How well do first-principles methods describe I2O5 (P21/c)?

Formation energy
- calculated, r2SCAN+D4: -0.269 eV/atom
- calculated, r2SCAN+rVV10: -0.289 eV/atom
- calculated, r²SCAN: -0.221 eV/atom
- calculated, r2SCANh: -0.169 eV/atom
- lab: -158.07 kJ/mol, or -0.23404 eV/atom (formation enthalpy, 298 K)
- lab: -158.1 kJ/mol, or -0.2341 eV/atom (formation enthalpy)
- lab: -158.2 kJ/mol, or -0.2342 eV/atom (formation enthalpy)

Density
- calculated, r2SCAN+rVV10: 5.3 g/cm³
- calculated, r²SCAN: 5.04 g/cm³
- calculated, r2SCANh: 5.09 g/cm³
- calculated, r2SCAN+D4: 5.2 g/cm³
- lab: 5.09 g/cm³ (single crystal, X-ray density, X-ray diffraction)
- lab: 4.98 g/cm³ (298 K)
- lab: 5.08 g/cm³

Highest zone-center phonon (calculated without LO-TO splitting)
- calculated, r2SCAN+D4: 843 cm⁻¹
- calculated, r²SCAN: 845 cm⁻¹
- calculated, r2SCAN+rVV10: 838 cm⁻¹
- lab: 834 cm⁻¹ (Raman spectroscopy)